Simulation summary

compound & symmetry & method & result & experiment \\
\hline
Cs2 S11 Sn5 & P1 & r2SCAN & magnetic moment 0.00 μB/atom & - \\
caesium dichlorobromide & R-3m & r2SCAN+rVV10 & D_calc 3.70 g/cm3; decomposition energy ΔEd (compound minus competing phases) -68 meV atom⁻¹; atomisation energy per atom 2.56 eV per atom & - \\
Sb1 Se1 Th1 & P4/nmm & r2SCAN & atomic volume 26.9 Å3/atom & - \\
tetragonal LaOF & P4/nmm & r2SCAN, under hydrostatic pressure & bulk modulus B under hydrostatic conditions 114 GPa & - \\
manganese(III) arsenate & P21/c & r2SCAN+U & formation energy -1.65 eV per atom & - \\
vanadium(III) orthophosphate & Pmn21 & r2SCAN+rVV10 & atomic volume 10.2 Å3/atom & VPO4 (Cmcm): volume = 10.65 Å³/atom (diffraction) \\
CeNb3O9 & Ima2 & r2SCAN+U & D_calc 5.12 g/cm3; decomposition energy ΔEd (compound minus competing phases) 47 meV atom⁻¹ & - \\
B2 Nd1 O8 Re1 & P-1 & r2SCAN+rVV10 & D_calc 4.90 g/cm3; decomposition energy ΔEd (compound minus competing phases) 33 meV atom⁻¹ & - \\
Ac1 Ag1 Mg1 P2 & P3m1 & HSE06 & theoretical bandgap energy 1.37 eV & - \\
Ag2PdCl5 & P-1 & r2SCAN & formation energy -0.63 eV per atom & - \\
BTON & Pmc21 & PBE & atomic volume 14.5 Å3/atom & - \\
CoPdO4 & Fdd2 & r2SCAN & largest atom-resolved magnetic moment 0.55 μ_B; saturation magnetic polarisation Js 0.21 T; magnitude of the spin polarization at the Fermi level 100 %; min(E_non-FM) − EFM 21 meV per magnetic atom & - \\